Rb5SeCl3 (P-62m) by HSE06@PBE -> calculated smallest direct gap 1.631 eV
BiScO2Te (I4mm), -2% equibiaxial strain in (110) by GW (G0W0 from PBE) -> calculated smallest direct gap 2.392 eV
ZrSnO4 (zirconium tin oxide) (Cmmm), biaxially strained by -3% in the (010) plane, cell otherwise fixed by HSE06 -> calculated smallest direct gap 4.387 eV
Zr2S3Se, freestanding sheet, ε_biax = -0.8% in plane by HSE06 -> calculated smallest direct gap 1.839 eV
ZrSe2 (Pca21) by r²SCAN -> calculated smallest direct gap 1.116 eV [experiment: ZrSe2 (P-3m1): smallest direct gap 1.61 eV]
CsCuO2 (cesium copper oxide) (Cmcm) by LDA -> calculated smallest direct gap 1.016 eV
BaZrO3 (barium zirconium oxide) (I4/mcm), uniaxial [001] strain of -1.5% by HSE06@PBE -> calculated smallest direct gap 5.042 eV [experiment: unstrained BaZrO3 (cubic perovskite, Pm-3m): smallest direct gap 4.86 eV (UV-visible transmittance)]
LiCuHgI4 (P222) by HSEsol -> calculated smallest direct gap 1.751 eV
Ga3AlN4 (gallium aluminum nitride) (P-43m), uniaxial [111] strain of +1% by GW (G0W0 from PBEsol) -> calculated smallest direct gap 3.283 eV [experiment: Ga3AlN4 (alloy, P63mc): band gap 3.95 eV (film, 106 nm, 300 K, spectroscopic ellipsometry)]
GaAlO3 (gallium aluminum oxide) (P2_1), uniaxial [100] strain of -0.75% by GW (G0W0 from PBE) -> calculated smallest direct gap 6.006 eV [experiment: GaAlO3 (alloy, R-3c): band gap 6.45 eV (film, XPS energy-loss onset)]
zinc blende GaN (F-43m), -1.2% equibiaxial strain in (110) by HSE06@PBE -> calculated smallest direct gap 3.106 eV [experiment: unstrained GaN (zincblende, F-43m): band gap 3.3 eV (0 K, direct)]
GaAl3N4 (gallium aluminum nitride) (C2/m) by GLLB-SC -> calculated smallest direct gap 4.397 eV [experiment: Al0.75Ga0.25N (alloy, wurtzite, P63mc): band gap 5.25 eV (film, 300 K, deep-UV photoluminescence)]